We ran rMS-RPBEl on intermetallic Y3Pd2Al7 (R-3m, #166) (uniaxial strain ε = +1% along [0001]) and found that its calculated bandgap is 0.00 eV.
When HfSnSe4 (hafnium tin selenide) (P-1, #2) is calculated with rVV10, the calculated bandgap is 0.00 eV.
We ran r2SCAN+rVV10 on C6H8Cl2N2Pd (P2/c, #13) (+2% biaxial strain parallel to (010)) and found that its distance from nitrogen to the furthest atom in its first coordination sphere is 1.028 angstrom.
We ran GFN1-xTB (tight binding) on W4S3Se5 (Pm) (+0.8% biaxial strain in the (001) plane) (remark: doubtful: it relaxed to a cell whose proportions differ from the given one's by over 8%) and found that its m_e* is 0.74 m_0.
When Pb3Mg2S3Se2 (Imm2, #44) (+2% biaxial strain parallel to (001)) is calculated with PET-OMAD-S (machine-learned potential), the E_strain is 5.552 meV atom⁻¹ and the mean in-plane stress σ_∥ (positive = tensile) is 1.831 GPa.
When C18Br6 (Fdd2, #43) is calculated with DD-RSH-CAM, the calculated minimum vertical band gap is 2.567 eV.
When CaPdP (calcium palladium phosphide) (P63/mmc, #194) (at the lattice parameters of SrPdP) is calculated with MACE-MPA-0 (machine-learned potential), the elastic constant C44 is 14.77 GPa, the ν_H is 0.318, the longitudinal wave speed c_L in a polycrystal is 4.147 km/s, the aggregate shear-wave velocity V_S is 2.141 km/s and the Debye temperature derived from elastic moduli is 254.0 K.
When Hf2Co3NiSi4 (C222) is calculated with HSE06, the density of states N(E) averaged over approximately E_F ± 0.2 eV is 0.396 states/eV per atom.
When intermetallic Mn5Fe2Ni7 (P4/mmm, #123) is calculated with mBEEF (remark: doubtful: it includes the strain energy of another functional's geometry), the E_form is -0.18 eV per atom.
When ordered Hf0.75Ti0.25O2 (Cmmm, #65) (at the lattice parameters of Hf3ZrO8) is calculated with r²SCAN (remark: doubtful), the directional harmonic mean hole mass ⟨1/m_h*⟩⁻¹ is 0.695 m_0.
When zirconium dioxide (I41/amd, #141) (at the lattice parameters of PbO2) is calculated with HSE06+BSE, the exciton binding energy (lowest direct state) is 0.650 eV, the lowest bright exciton energy is 4.623 eV and the refractive index at 589 nm including excitonic effects is 2.124. Experimentally, unstrained ZrO2 (phase not stated) has a refractive index of 2.2 (mean index).
When ordered Mg0.5Cd0.5MnTe2 (R3m, #160) is calculated with PBEsol (remark: not the ground state), the lowest optical phonon frequency at Γ (imaginary shown as negative) is 23.57 cm-1.
We ran MACE-MPA-0 (machine-learned potential) on intermetallic Fe7Pt (Cmmm, #65) and found that its volume per atom is 12.6 Å3/atom.
When Y2Si2O7 (Fd-3m) is calculated with MACE-MPA-0 (machine-learned potential), the volume per atom is 10.4 Å3/atom. In the lab, Y2Si2O7 (C2/m) shows a volume of 12.91 Å³/atom (100 K, diffraction).
We ran LDA on Sc2Zr3N4 (scandium zirconium nitride) (P-3m1, #164) and found that its E_form is -2.04 eV per atom.
We ran PBEsol+D3 on tellurium (P3121, #152) (applied [11-20]–[1-100] shear of +3.6%) and found that its calculated bandgap is 0.00 eV. In experiments on unstrained Te (hexagonal, P3121), the band gap is 0.32 eV (electrical conductivity).
We ran PET-OMat-S+D3(BJ) (machine-learned potential) on Ga5NPAs3 (Cm, #8) and found that its volume per atom is 19.6 Å3/atom.
We ran PBEsol on ordered FeIr2Ga0.5Al0.5 (P4/mmm, #123) and found that its elastic constant C11 is 411.5 GPa, its elastic constant C12 is 133.4 GPa, its elastic constant C13 is 218.9 GPa, its elastic constant C33 is 325.9 GPa, its elastic constant C44 is 139.1 GPa and its ν_H is 0.333.
We ran PET-MAD-S 1.6 (machine-learned potential) on intermetallic Sr2InBi5 (Cmmm, #65) (remark: without LO-TO splitting) and found that its maximum zone-center phonon frequency (no LO-TO splitting) is 120 cm-1.
When intermetallic Co4AuSn5 (P4/mmm, #123) (at the lattice parameters of Co4AuGa5) is calculated with WC, the magnetic moment is 0.00 μB/atom.
We ran HSE06 on Pt4HfSe7Te3 (P3m1, #156) (remark: doubtful: it includes the strain energy of another functional's geometry) and found that its E_form is -0.68 eV per atom.
When Pb2NbIrO6 (Fm-3m) is calculated with r²SCAN (remark: doubtful), the directional harmonic mean hole mass ⟨1/m_h*⟩⁻¹ is 1.645 m_0.
When intermetallic CrMn8 (I4/mmm, #139) is calculated with PET-OMat-S (machine-learned potential), the E_form is 0.04 eV per atom.
We ran r²SCAN on Cd2GeSe4 (Ama2, #40) and found that its volume per atom is 28.1 Å3/atom.